Simulation summary

Within HSE06, Pt9Ti2Mg (P4/mmm) is found to have a DOS within ~0.4 eV of EF of 0.411 states/eV per atom.

WTeO6 (P3) was studied in PBEsol, where its median optical transition energy equals 4.638 eV and its E − E(R-3 ordering) equals -4.907 meV per atom.

Within mBJ, Mg2BaO3 (Immm) is found to have a calculated band gap of 4.59 eV.

Fe3CaO4 (R-3c) was studied in PBE+U, where its cell volume per atom equals 12.2 Å³ per atom.

MnAg3F7 (Cm) was studied in HSE06, where its largest atomic spin magnetic moment equals 2.917 μB.

Within DD-RSH-CAM, C6H4S4 (P2_1/c) (at 3 GPa) is found to have a calculated band gap of 2.47 eV.

When VSn2 (Fddd) is measured, the volume is 20.24 Å³/atom (diffraction). Within BEEF-vdW, VSn2 (P6422) is found to have a cell volume per atom of 20.2 Å³ per atom.

Within LDA, Co2RhMgC (P4/mmm) (+1.5% biaxial strain in the (001) plane) (remark: doubtful: the smearing may have much effect on the result) is found to have a magnetic moment of 0.13 μ_B/atom.